Calculated properties

1. monoclinic As2TeSe2 [P2_1/c, monoclinic]: the RPA on formation and cohesion (on r2SCAN's orbitals) ΔEf^RPA -0.11 eV per atom, atomisation energy per atom within the random phase approximation (RPA) 2.63 eV per atom
2. chalcopyrite lithium selenoindate: the RPA on formation and cohesion (on r2SCAN's orbitals) (remark: from fcc In) ΔEf^RPA -1.031 eV per atom
3. hexagonal Ba3Ta4O12 [P-6m2, hexagonal]: the RPA on formation and cohesion (on r2SCAN's orbitals) ΔEf^RPA -3.07 eV per atom, atomisation energy per atom within the random phase approximation (RPA) 6.60 eV per atom
4. Zr8N5 [P-4m2]: the RPA on formation and cohesion (on r2SCAN's orbitals) (remark: from hcp Zr) ΔEf^RPA -1.44 eV per atom
5. orthorhombic AgCdVO4 [Cmcm, orthorhombic]: the RPA on formation and cohesion (on r2SCAN's orbitals) ΔEf^RPA -1.65 eV per atom
6. tetragonal HfVH4 [P4/mmm, tetragonal]: the RPA on formation and cohesion (on r2SCAN's orbitals) ΔEf^RPA -0.27 eV per atom
7. NaAlP [C2/m]: the RPA on formation and cohesion (on r2SCAN's orbitals) ΔEf^RPA -0.63 eV per atom, atomisation energy per atom within the random phase approximation (RPA) 3.15 eV per atom
8. berlinite (aluminium orthophosphate) [P3_121, trigonal]: the RPA on formation and cohesion (on r2SCAN's orbitals) ΔEf^RPA -2.87 eV per atom, atomisation energy per atom within the random phase approximation (RPA) 5.60 eV per atom [observed: formation enthalpy -1734 kJ/mol (298.15 K, HF solution calorimetry of Juza et al.)]